Computed values

1. (110)-oriented full-Heusler ZrNi2In surface, 6.6 Å thick film: DFT (r2SCAN) surface energy σ 1.62 J m-2
2. Os3As2 [P-3m1]: DFT-PBEsol atomic volume 15.3 Å³/atom
3. CuSbTe [Pnma], Mn substituting for Cu, 1 in 8: BEEF-vdW (remark: doubtful: the moment doesn't fit the electron count, so bands are partly filled on this k-mesh) net magnetic moment of the simulation cell (spin only) 4.41 μB, largest atomic spin magnetic moment 4.000 μB
4. Fr2NiO2 [I4/mmm], F substituting for O, 1 in 10: hybrid DFT (HSE06) computed energy separation between the highest filled and lowest empty states 2.508 eV, net magnetic moment of the simulation cell (spin only) 9 μB, largest atomic spin magnetic moment 1.410 μB
5. (001)-oriented MgZn2 surface [C2/c], 9.6 Å thick film: DFT (LDA) N(E) within ~0.2 eV of EF 0.272 states/eV per atom
6. (111)-oriented vacancy-ordered double perovskite Cs2SnBr6 surface, 12.5 Å thick film: DFT (r2SCAN) computed Eg (direct) 2.046 eV
7. Co6PdNi [P3m1], (11-20) surface, 3.8 Å film: DFT (r2SCAN) net spin moment 1.66 μB/atom
8. (010)-oriented BiSeI surface [Pnma], 4.2 Å thick film: DFT (r2SCAN) conduction band minimum below the vacuum level 3.96 eV [measured: BiSeI (Pnma): electron affinity 4.1 eV (film, UPS ionisation energy minus the measured optical gap)]
9. Al3As2Sb [P1], neutral vacant As site (site 1 of 4), 24-atom supercell: DFT-PBEsol computed energy separation between the highest filled and lowest empty states 0.000 eV
10. VNbMo2O10 [P4mm], neutral vacant Mo site, 28-atom supercell: HISS net magnetic moment of the simulation cell (spin only) 2 μB, largest atomic spin magnetic moment 0.437 μB
11. (110)-oriented MoRh3Al2 surface [P4/mmm], 4.0 Å thick film: r2SCAN+rVV10 surface energy σ 2.66 J m-2
12. La2FePdO6 [R-3]: DFT-PBEsol (remark: not the ground state) stiffness matrix element C13 95.63 GPa, stiffness matrix element C33 187.5 GPa, stiffness matrix element C44 12.85 GPa, largest atomic spin magnetic moment 2.697 μB, νH 0.436, polycrystalline P-wave velocity 4.794 km s⁻¹
13. (100)-oriented LaPdZn2Si surface [Imm2], 8.5 Å thick film: PET-OMat-S (machine-learned potential) surface energy σ 0.92 J m-2
14. (11-20)-oriented SrSn2As2 surface [R-3m], 8.4 Å thick film: HISS+SOC computed Eg (direct) 0.652 eV
15. Ba3Ag2Sn2 [C2/m]: PET-OMat-S (machine-learned potential) atomic volume 36.5 Å³/atom
16. BaMnAs2O8 [C2/m]: hybrid DFT (HSE06) (remark: not the ground state) largest atomic spin magnetic moment 2.922 μB
17. NaYCoWO6 [P21], neutral Y-on-W antisite, 40-atom supercell: DFT-PBEsol computed largest Eg near the Fermi energy 0.257 eV, computed energy separation between the highest filled and lowest empty states 0.000 eV
18. LiHfRhPb [F-43m]: DFT-PBEsol atomic volume 16.8 Å³/atom
19. Ti2CSi [P63/mmc], Ga replacing Si, dopant: Ga, 5.56%: DFT-PBEsol N(E) within ~0.4 eV of EF 0.363 states/eV per atom
20. Zr3TiV8N4 [I4mm]: SG4 atomic volume 12.5 Å³/atom
21. Mg2SiO4 [P-3m1], Pd replacing Mg (site 1 of 2), 1 out of 8: DFT-PBEsol substitution energy E_sub 6.31 eV
22. (001)-oriented Zr8Cu surface [I4/mmm], 4.2 Å thick film: DFT-PBEsol surface energy σ 1.49 J m-2
23. Zn2SnGeAs4 [I-4], Si replacing Sn, 1 out of 5: OFR2 computed largest Eg near the Fermi energy 0.312 eV, computed energy separation between the highest filled and lowest empty states 0.312 eV
24. (010)-oriented Ba2GeO2Te2 surface [P21/m], 9.6 Å thick film: hybrid DFT (HSE06) IP 5.34 eV
25. CuGaOS [P21/c], (001) surface, 8.8 Å film: r2SCAN+SOC conduction band minimum below the vacuum level 3.78 eV
26. ZrSn3Se8 [P2/m]: r2SCAN+D3(BJ) average nearest-neighbor distance around Sn (CN = 6) 2.713 Å
27. SrYSe2F [P4/nmm]: r2SCAN+D3(BJ)-ATM atomic volume 24.0 Å³/atom
28. Ga2BAs2Sb [Imm2], (100) surface, 5.8 Å film: HSEsol+SOC (remark: doubtful: it includes the strain energy of another functional's geometry) surface energy σ 0.87 J m-2
29. (311)-oriented Cu3Au-type TiPt3 surface, 3.5 Å thick film: DFT (r2SCAN) N(E) within ~0.2 eV of EF 0.866 states/eV per atom
30. La2Fe2GeSi [P4mm], neutral Fe interstitial, 24-atom cell: hybrid DFT (HSE06) N(E) within ~0.4 eV of EF 0.536 states/eV per atom
31. In2Al2P3As [P3m1], Sn replacing Al (next to 1 As and 3 P), 1 out of 8: DFT (r2SCAN) (remark: doubtful: the moment doesn't fit the electron count, so bands are partly filled on this k-mesh) net magnetic moment of the simulation cell (spin only) 0.556 μB, largest atomic spin magnetic moment 0.096 μB
32. (110)-oriented Sc3Au2Cu surface [P4/mmm], 7.0 Å thick film: DFT (r2SCAN) surface energy σ 1.30 J m-2